Q: What does PBEsol give for MoVN2 (P-6m2) (on the lattice of NbVN2)?
A: The electronic density of states near the Fermi level (within about 0.2 eV) is 0.411 states/eV per atom, the average Fermi velocity is 3.614 10⁵ m/s, the polarization-averaged intraband plasma energy is 4.191 eV, the unscreened plasma energy in the basal plane is 5.071 eV, the ħω_p,c is 1.120 eV and the orientation-averaged ρλ product is 12.21 10⁻¹⁶ Ω m².

Q: What does WC give for NbTa3 (P4/mmm) (using the NbMo3 cell parameters)?
A: The electronic density of states near the Fermi level (within about 0.2 eV) is 1.245 states/eV per atom and the average Fermi velocity is 5.757 10⁵ m/s.

Q: What does PBEsol+D3(BJ) give for hcp zinc metal (+2.4% (0001) biaxial strain) (remark: doubtful: the average over energy may be far from the value at the Fermi level itself, and can even change the other way)?
A: The electronic density of states near the Fermi level (within about 0.2 eV) is 0.226 states/eV per atom.

Task: estimate the rev-vdW-DF2 result for IrCuAl (F-43m).
Answer: electronic density of states near the Fermi level (within about 0.2 eV) 0.480 states/eV per atom and average Fermi velocity 4.706 10⁵ m/s

Q: What does PBEsol give for hcp elemental cadmium (P63/mmc)?
A: The electronic density of states near the Fermi level (within about 0.2 eV) is 0.220 states/eV per atom, the average Fermi velocity is 14.26 10⁵ m/s, the polarization-averaged intraband plasma energy is 8.041 eV, the unscreened plasma energy in the basal plane is 7.837 eV, the ħω_p,c is 8.435 eV and the orientation-averaged ρλ product is 11.95 10⁻¹⁶ Ω m².

Q: What does r2SCAN give for Cr3Si-type trimolybdenum silicide (using the Mo3Ge cell parameters)?
A: The electronic density of states near the Fermi level (within about 0.2 eV) is 0.485 states/eV per atom.

Task: estimate the LDA+SOC result for TiWCuAl (F-43m).
Answer: electronic density of states near the Fermi level (within about 0.2 eV) 0.834 states/eV per atom and average Fermi velocity 1.997 10⁵ m/s

Experiment gives Nb (Im-3m) a plasma energy of 7.21 eV (from infrared Drude fit, optical) and a product of resistivity and mean free path of 3.7 10⁻¹⁶ Ω m² (the empirical constant of Goodman and Kuhn).
Q: What does PBEsol give for columbium?
A: The electronic density of states near the Fermi level (within about 0.2 eV) is 1.473 states/eV per atom, the average Fermi velocity is 5.758 10⁵ m/s, the polarization-averaged intraband plasma energy is 9.417 eV and the orientation-averaged ρλ product is 3.841 10⁻¹⁶ Ω m².

Experimentally, ZrN (Fm-3m) has a plasma energy of 7.35 eV (film, 295 K, Drude-Lorentz fit to published optical spectra).
Task: estimate the PBE result for rock-salt zirconium(III) nitride (-3% (001) biaxial strain).
Answer: electronic density of states near the Fermi level (within about 0.2 eV) 0.322 states/eV per atom, average Fermi velocity 10.22 10⁵ m/s, polarization-averaged intraband plasma energy 9.053 eV, unscreened plasma energy in the basal plane 9.216 eV, ħω_p,c 8.720 eV and orientation-averaged ρλ product 6.463 10⁻¹⁶ Ω m²

Q: What does r2SCAN give for VRuSi (F-43m) (using the VCoSi cell parameters)?
A: The electronic density of states near the Fermi level (within about 0.2 eV) is 1.213 states/eV per atom and the average Fermi velocity is 2.894 10⁵ m/s.

Task: estimate the PBEsol result for fluorite-type PtGa2 (Fm-3m).
Answer: electronic density of states near the Fermi level (within about 0.2 eV) 0.378 states/eV per atom, average Fermi velocity 10.62 10⁵ m/s, G_Hill 22.76 GPa, VRH-averaged elastic modulus E 64.49 GPa, elastic stiffness constant C11 150.3 GPa and elastic stiffness constant C12 118.8 GPa

Task: estimate the PBEsol result for AgIn (P-6m2).
Answer: electronic density of states near the Fermi level (within about 0.2 eV) 0.268 states/eV per atom, average Fermi velocity 11.63 10⁵ m/s, polarization-averaged intraband plasma energy 7.479 eV, unscreened plasma energy in the basal plane 7.518 eV, ħω_p,c 7.402 eV and orientation-averaged ρλ product 11.34 10⁻¹⁶ Ω m²

Experiment gives Ta (Im-3m) a plasma energy of 7.2 eV (295 K, Drude fit).
Q: What does r2SCAN give for alpha-elemental tantalum?
A: The electronic density of states near the Fermi level (within about 0.2 eV) is 1.252 states/eV per atom, the average Fermi velocity is 6.193 10⁵ m/s, the polarization-averaged intraband plasma energy is 8.868 eV and the orientation-averaged ρλ product is 4.319 10⁻¹⁶ Ω m².

Task: estimate the PBEsol result for CaPd2As2 (I4/mmm).
Answer: electronic density of states near the Fermi level (within about 0.2 eV) 0.364 states/eV per atom, G_Hill 30.64 GPa, VRH-averaged elastic modulus E 83.46 GPa, elastic stiffness constant C11 149.7 GPa, elastic stiffness constant C12 56.33 GPa and elastic stiffness constant C13 86.21 GPa

Q: What does PBE give for WMoNSi (Pmm2) (using the WMoCSi cell parameters)?
A: The electronic density of states near the Fermi level (within about 0.2 eV) is 0.450 states/eV per atom and the average Fermi velocity is 4.002 10⁵ m/s.

Q: What does PBEsol give for HfMoN2 (P-6m2)?
A: The electronic density of states near the Fermi level (within about 0.2 eV) is 0.612 states/eV per atom, the average Fermi velocity is 2.859 10⁵ m/s, the G_Hill is 133.4 GPa, the VRH-averaged elastic modulus E is 350.2 GPa, the elastic stiffness constant C11 is 503.2 GPa and the elastic stiffness constant C12 is 202.5 GPa.

Q: What does LDA give for MoZr3N4 (P-6m2)?
A: The electronic density of states near the Fermi level (within about 0.2 eV) is 0.550 states/eV per atom.

Task: estimate the PBEsol result for InAuPdCu (P3m1) (on the lattice of InAuPdSn).
Answer: electronic density of states near the Fermi level (within about 0.2 eV) 0.351 states/eV per atom, average Fermi velocity 7.530 10⁵ m/s, polarization-averaged intraband plasma energy 5.777 eV, unscreened plasma energy in the basal plane 5.833 eV, ħω_p,c 5.664 eV and orientation-averaged ρλ product 13.14 10⁻¹⁶ Ω m²

Q: What does PBE+D3 give for diberyllium boride (Fm-3m) (using the Be2C cell parameters)?
A: The electronic density of states near the Fermi level (within about 0.2 eV) is 0.216 states/eV per atom and the average Fermi velocity is 10.37 10⁵ m/s.

Q: What does PBEsol give for HfGa2 (P6/mmm)?
A: The electronic density of states near the Fermi level (within about 0.2 eV) is 0.373 states/eV per atom and the average Fermi velocity is 6.053 10⁵ m/s.

Task: estimate the LAK result for KTaSe3 (Pm-3m).
Answer: electronic density of states near the Fermi level (within about 0.2 eV) 0.368 states/eV per atom

Task: estimate the PBE result for D022 TaAl3 (I4/mmm).
Answer: electronic density of states near the Fermi level (within about 0.2 eV) 0.164 states/eV per atom and average Fermi velocity 3.476 10⁵ m/s

Q: What does PBE give for YMgGe (P63/mmc)?
A: The electronic density of states near the Fermi level (within about 0.2 eV) is 0.482 states/eV per atom.

Task: estimate the LDA result for face-centered cubic elemental barium.
Answer: electronic density of states near the Fermi level (within about 0.2 eV) 1.643 states/eV per atom and average Fermi velocity 3.391 10⁵ m/s